First-principles data

Y2NiZnO6 in R-3, on the lattice of Y2PdZnO6; DFT (r2SCAN); electron effective mass: 2.26 m₀
MgZrIrIn in F-43m; DFT (PBEsol); electron effective mass: 1.05 m₀
C2H4Se2 in Pna21; r2SCAN+D3(BJ); electron effective mass: 2.16 m₀
Cs2BaCd2S4 in C2/m; DFT (PBEsol); electron effective mass: 0.28 m₀
Cd2Zn4Se3Te3 in P3m1; MS-B86bl; electron effective mass: 0.08 m₀
CuNCO in P21/m, (001) plane strained biaxially by +1.5%; HSE06+D3; electron effective mass: 2.54 m₀
Ga2Si2O7 in C2/m, uniaxial strain ε = -2.4% along [001]; TASK; electron effective mass: 0.45 m₀
IrTeBr in P3m1; hybrid DFT (HSE06); electron effective mass: 1.04 m₀
Ga2Al4P5As in Cm, +3% biaxial strain in the (001) plane, other dimensions held; DFT (PBEsol); electron effective mass: 0.36 m₀
Sn3GeO8 in Pmmm; DFT (PBEsol); electron effective mass: 0.18 m₀
Y2Se3 in P-3m1; HISS; electron effective mass: 0.37 m₀
Cu3AgTiTe4 in I222, (001) biaxial strain, ε∥ = -2.4%, ε⊥ = 0; DFT (PBEsol); electron effective mass: 0.79 m₀
SiTe in Cmc21, ε = +1.5% along [001], all other strain components zero; TASK (remark: doubtful); electron effective mass: 0.54 m₀
BaAs2O4 in R-3m; r2SCAN+D4; electron effective mass: 1.66 m₀
B2 SrS, under 4.5 GPa; DFT-LDA; electron effective mass: 0.31 m₀
Mg2PN3 in Cmc21, +2.4% biaxial strain in the (100) plane, other dimensions held; hybrid DFT (HSE06); electron effective mass: 0.38 m₀
PbH3BrClF in Pnma, lattice parameters set to SnH3BrClF values; HSE06+D3(BJ); electron effective mass: 1.48 m₀
CdZnSnO4 in Pmma, uniaxial strain ε = -3% along [001]; optB88-vdW; electron effective mass: 0.16 m₀
SrTiO3 in Imma; DFT (r2SCAN); electron effective mass: 0.62 m₀; vs observed: SrTiO3 (Pm-3m): electron mass 1.5 mₑ (a cyclotron mass, at a low temperature, by quantum oscillations, on electron-doped single crystals)
SnGeSTe in Pm; rev-vdW-DF2; electron effective mass: 0.27 m₀
8H-SiC in P63mc, (11-20) plane strained biaxially by -0.8%; DFT (r2SCAN); electron effective mass: 0.37 m₀; vs observed: unstrained SiC (α, wurtzite, P63mc): electron mass 0.6 m_e
C14H10N4O4 in P-1, uniaxial strain ε = -2.4% along [100]; r2SCAN+D3(BJ); electron effective mass: 3.31 m₀
YAgSe2 in C2/m, (100) plane strained biaxially by +1.5%; DFT (r2SCAN) (remark: doubtful); electron effective mass: 1.03 m₀
Li4ZrS4 in I-42m; DFT (PBEsol); electron effective mass: 0.71 m₀
Al2NP in Pmn21; hybrid DFT (HSE06) (remark: doubtful); electron effective mass: 0.29 m₀
Pb3ZrTiSnO9 in Cm, (010) plane strained biaxially by -1%; AM05; electron effective mass: 0.37 m₀
keatite (SiO2) in P43212, ε = +1.5% along [001], all other strain components zero; DFT (r2SCAN); electron effective mass: 0.53 m₀; vs observed: SiO2 (amorphous): electron mass 0.5 m_e (film, tunnelling effective mass, thermally grown thin oxide, Fowler-Nordheim tunnelling)
CSe2 in P42/mnm, at 4 GPa; HSE06+D3; electron effective mass: 0.57 m₀
C2As2F12N2Te4 in P21/c, at 1 GPa; DFT-LDA; electron effective mass: 1.97 m₀
Sr2CdO2I2 in C2/m; DFT-LDA; electron effective mass: 0.31 m₀
Sr2AuBiO6 in C2/m; HSEsol; electron effective mass: 0.60 m₀
C16H4Cl4N4 in P-1, (001) plane strained biaxially by +1%; r2SCAN+D3(BJ) (remark: doubtful); electron effective mass: 3.02 m₀